Calculations on vanadium aluminum carbide MAX phase [P6$_{3}$/mmc, hexagonal] with r²SCAN (remark: without LO-TO splitting) yield a highest optical phonon frequency at Γ of 701 1/cm.
Calculations on Ga$_{2}$Se$_{2}$Te [I4$_{1}$md, tetragonal] with GGA-PBEsol (remark: without LO-TO splitting) yield a highest optical phonon frequency at Γ of 283 1/cm.
Experiment gives SiO2 (P3221) a highest zone-centre phonon of 1157 cm⁻¹ (1.5 K, infrared reflectivity fit). Calculations on alpha-quartz SiO2 [P3221] with r²SCAN (remark: without LO-TO splitting) yield a highest optical phonon frequency at Γ of 1163 1/cm.
With PET-OMAD-S (machine-learned potential), we obtain for Sc$_{2}$NbB$_{6}$ [P6/mmm, hexagonal] (remark: without LO-TO splitting) a highest optical phonon frequency at Γ of 797 1/cm.
With PET-OMat-S (machine-learned potential), we obtain for CuZnSn2Sb4 [I-4] (at 4.5 GPa) (remark: without LO-TO splitting) a highest optical phonon frequency at Γ of 225 1/cm.
Calculations on Au$_{2}$HgSnS$_{3}$Te [Cm, monoclinic] with GGA-PBEsol (remark: without LO-TO splitting) yield a highest optical phonon frequency at Γ of 331 1/cm.
Calculations on Mg2PbZnSe4 [I-42m] with HSE (remark: without LO-TO splitting) yield a highest optical phonon frequency at Γ of 265 1/cm.
Calculations on Hf$_{4}$Fe [I4/m, tetragonal] (at 6 GPa) with r²SCAN (remark: without LO-TO splitting) yield a highest optical phonon frequency at Γ of 196 1/cm.
With PET-MAD-S 1.6 (machine-learned potential), we obtain for CuAg$_{2}$Al [I4/mmm, tetragonal] (on the lattice of CuAg2In) (remark: without LO-TO splitting) a highest optical phonon frequency at Γ of 183 1/cm.
Calculations on In$_{2}$NAs [P-4m2, tetragonal] with GGA-PBEsol (remark: without LO-TO splitting) yield a highest optical phonon frequency at Γ of 470 1/cm.
With GGA-PBEsol, we obtain for AlLaCu [P4/nmm, tetragonal] (remark: without LO-TO splitting) a highest optical phonon frequency at Γ of 303 1/cm.
Calculations on SnGe6Si [P3m1] with optB88-vdW (remark: without LO-TO splitting) yield a highest optical phonon frequency at Γ of 340 1/cm.